Formula	Space group	System	Theory	Remark	VBM depth below vacuum [eV]	measured
Zn₂BeO₃(110) surface	Imm2, #44	outermost layer half a layer of O, subsurface Zn, from the bulk band edges	DFT (r2SCAN)	-	5.83	-
MgP₂(100) surface	P4₃2₁2, #96	outermost layer 2 P, subsurface Mg, from the bulk band edges	hybrid DFT (HSE06)	-	5.79	-
La₂WO₆(100) surface	Pmn2₁, #31	outermost layer 2 O, subsurface La₂WO₂, from the bulk band edges	hybrid DFT (HSE06)	-	8.29	-
CuBSeS	Cc	(221) surface, ending in Se over CuB2SeS, from the bulk band edges	DFT (r2SCAN)	-	5.14	-
Ag₂CdSiTeS₃(110) surface	Cm, #8	outermost layer half a layer of Cd, subsurface Te, from the bulk band edges	hybrid DFT (HSE06)	-	5.27	-
AgCd2GaTe4	I-42m	(101) surface, ending in half a plane of Ag over Te, from the bulk band edges	r2SCAN+rVV10	-	5.25	-
V₄SiSe₄S₄(210) surface	F4̄3m, #216	outermost layer Se (out of VSe), subsurface S (out of SeS₂), V, SeS (out of SeS₂), V (out of VSe) and Si, from the bulk band edges	hybrid DFT (HSE06)	-	5.89	-
BaCaGaF₇(001) surface	P2/c, #13	outermost layer 3 F, subsurface Ba, from the bulk band edges	hybrid DFT (HSE06)	-	8.79	-
YAlCO(112̄0) surface	P6₃mc, #186	outermost layer YAlCO, subsurface YAlCO, from the bulk band edges	hybrid DFT (HSE06)	-	3.92	-
cuprite Cu₂O(111) surface	-	outermost layer O, subsurface 4 Cu, from the bulk band edges	hybrid DFT (HSE06)	-	5.52	ionisation energy 5.78 eV ((111) face, 90 K, 6 eV laser photoemission)
Mg₃MoN₃(001) surface	Cmcm, #63	outermost layer Mg₃MoN₃, subsurface Mg₃MoN₃, from the bulk band edges	DFT (r2SCAN)	-	3.51	-
Tl₃SbS₄(001) surface	P1̄, #2	outermost layer Tl, subsurface S, from the bulk band edges	hybrid DFT (HSE06)	-	5.28	-
LaAlH₆(011̄2) surface	R3̄m, #166	outermost layer H, subsurface 2 H, from the bulk band edges	hybrid DFT (HSE06)	-	6.49	-
BaCdSbF	P4/nmm	(102) surface, ending in CdF over Sb, from the bulk band edges	r2SCAN+rVV10	-	3.64	-
In8As7P	F-43m	(110) surface, ending in In4As4 over In4As3P, from the bulk band edges	hybrid DFT (HSE06)	-	5.25	-
Sr₁₄Sn₃As₁₂(112̄0) surface	R3, #146	outermost layer As, subsurface Sr, from the bulk band edges	r2SCAN+rVV10	-	3.87	-
C10H20CaN2O8S2	P-1	(112) surface, ending in O over H, from the bulk band edges	hybrid DFT (HSE06)	-	7.74	-
rhabdophane-type NdPO₄(101̄0) surface	-	outermost layer 2 O, subsurface NdP, from the bulk band edges	DFT (r2SCAN)	4f levels left out	7.77	-
CaFe2O4-type BaDy₂S₄(001) surface	-	outermost layer S, subsurface BaS, from the bulk band edges	hybrid DFT (HSE06)	4f levels left out	6.16	-
KScO₂(101̄1) surface	R3̄m, #166	outermost layer half a layer of K, subsurface O, from the bulk band edges	hybrid DFT (HSE06)	-	3.82	-
AuGaO₂(112̄0) surface	R3̄m, #166	outermost layer AuGaO₂, subsurface AuGaO₂, from the bulk band edges	hybrid DFT (HSE06)	-	5.08	-
CsHSO4	P21/c	(010) surface, ending in H over half a plane of O, O and CsS, from the bulk band edges	hybrid DFT (HSE06)	-	7.37	-
Sr3Ga2O6	I4/mmm	(001) surface, ending in O over Sr, from the bulk band edges	DFT (r2SCAN)	-	4.26	-
InAl3P4	P-43m	(100) surface, ending in In (out of InAl) over 2 P, from the bulk band edges	DFT (r2SCAN)	-	4.98	-